[optB86b-vdW] tetragonal titanium arsenide (Ti2As) [P4/nmm], on the lattice of Sc2As: density of electronic states g(E) within roughly 0.2 eV on either side of the Fermi level = 1.226 states/eV per atom
[PET-OMat-S (machine-learned potential)] tetragonal WCo3Al2 intermetallic [P4/mmm], +0.75% biaxial strain in the (001) plane: strain energy per atom = 1.308 meV per atom, mean biaxial stress (tension positive) = 2.267 GPa
[r2SCAN] trigonal ordered Mg0.5Cd0.5S0.5Se0.5 [P3m1]: cell length a = 4.188 Å, cell parameter along the c axis = 20.39 Å, crystallographic density Dx = 3.985 g/cm^3, nearest-neighbor distance averaged over all atoms = 2.549 Å, shortest Mg–neighbor distance in the first coordination shell = 2.509 Å, longest Mg bond length in the first coordination shell = 2.582 Å
[LDA] orthorhombic Se2 Sn1 Te2 Zn3 [Amm2]: transverse acoustic velocity vT in polycrystalline form = 1.940 km/s, θD from elastic constants = 217.9 K
[PBEsol] monoclinic Hf2CrMn2Fe intermetallic [C2/m]: magnetic moment per atom = 0.42 μB per atom
[r2SCAN] Si9Ge3N16 [P1]: mean electronic dielectric constant ε∞ = 4.195, static refractive index n(0) averaged over directions = 2.048
[PET-MAD-S 1.6 (machine-learned potential)] MgHg7SSe7 [P3m1]: bulk modulus B = 47 GPa
[v2-sregTM] hexagonal B2 In1 S1 Sc4 [P-6m2]: calculated bandgap = 0.00 eV
[BEEF-vdW] HfO2 [P42/nmc], -1.2% biaxial strain in the (001) plane: atomic volume = 11.2 Å3/atom [measured: unstrained HfO2 (P21/c): volume = 11.53 Å³/atom (diffraction)]
[r2SCAN] SrHfO3 [R-3]: calculated direct gap Eg,dir = 5.267 eV [measured: SrHfO3 (Pnma): band gap = 6.1 eV (film, spectroscopic ellipsometry)]
[MACE-MPA-0 (machine-learned potential)] tetragonal Be1 Ge1 N2 [I-42d] (remark: without LO-TO splitting): highest-frequency Γ mode without LO–TO splitting = 749 1/cm
[r2SCAN] orthorhombic manganese oxide (MnO2) [Pnnm]: atomic volume = 9.2 Å3/atom [measured: MnO2 (P42/mnm): volume = 9.25 Å³/atom (diffraction)]
[rev-vdW-DF2] trigonal S1 Se1 Zr1 [P3m1], at 4.5 GPa: atomic volume = 21.6 Å3/atom
[r2SCAN] orthorhombic ordered Ba0.75Ca0.25Te [Cmmm], +1% biaxial strain in the (001) plane: cell length a = 9.866 Å, unit-cell parameter b = 13.95 Å, cell parameter along the c axis = 4.848 Å, crystallographic density Dx = 4.792 g/cm^3, nearest-neighbor distance averaged over all atoms = 3.409 Å, shortest Ca–neighbor distance in the first coordination shell = 3.344 Å
[PBE0] trigonal ordered Rb0.5K0.5Se0.5S0.5 [P3m1], on the lattice of CsKSeS: calculated bandgap = 2.70 eV
[r2SCAN+rVV10] tetragonal ordered Hg0.8Zn0.2S [I-4m2]: atomic volume = 24.2 Å3/atom
[r2SCAN] monoclinic NiPd4Bi intermetallic [C2/m]: cell length a = 4.856 Å, unit-cell parameter b = 8.594 Å, cell parameter along the c axis = 4.780 Å, crystallographic density Dx = 12.21 g/cm^3, nearest-neighbor distance averaged over all atoms = 2.775 Å, average distance d_avg from Ni to the 12 nearest atoms = 2.804 Å
[r2SCAN] tetragonal strontium palladium tin silicide (SrPdSn2Si) [I4mm]: minimum optical phonon frequency ω_min at the Γ point (imaginary modes negative) = 90.25 1/cm
[SOGGA11] cubic nickel aluminum phosphide (NiAlP) [F-43m] (remark: without LO-TO splitting): highest-frequency Γ mode without LO–TO splitting = 280 1/cm
[optB88-vdW] Zn3Al [C2/m]: minimum optical phonon frequency ω_min at the Γ point (imaginary modes negative) = 88.52 1/cm
[r2SCAN] rock-salt HfN: electron-phonon coupling constant λ = 0.956, electronic mean free path at T = 300 K = 4.350 nm
[r2SCAN] tetragonal TiV5Sn2 intermetallic [P-4m2]: formation energy from the elements = -0.12 eV/atom
[r2SCAN] La2PtO2 [I4/mmm]: atomic volume = 20.0 Å3/atom
[LDA] tetragonal potassium sulfide (KS8) [I-4m2]: density of electronic states g(E) within roughly 0.4 eV on either side of the Fermi level = 0.380 states/eV per atom
[HSE06] rhombohedral scandium bismuth sulfide (ScBiS3) [R3c], +1.6% uniaxial strain along [1-100]: calculated bandgap = 2.47 eV
[LDA] tetragonal ordered Au2Te0.5Se0.5 [P4mm]: formation energy from the elements = 0.08 eV/atom
[PBEsol] rhombohedral cesium sodium antimonide (CsNa2Sb) [R3m]: formation energy from the elements = -0.39 eV/atom
[r2SCAN] omega-Ta [P6/mmm] (remark: without LO-TO splitting): highest-frequency Γ mode without LO–TO splitting = 154 1/cm
[PBEsol] tetragonal MoCuAl2 intermetallic [P4/mmm]: atomic volume = 13.8 Å3/atom
[HISS] hexagonal Ti4Al3 intermetallic [P6/mmm], +3% shear strain between [1-100] and [0001]: calculated bandgap = 0.00 eV
[r2SCAN] trigonal SrScZn2Ga2 intermetallic [P-3m1]: atomic volume = 20.9 Å3/atom
[TASK] Tl2Li3I5 [C2/m]: conduction-band effective mass = 0.67 m_e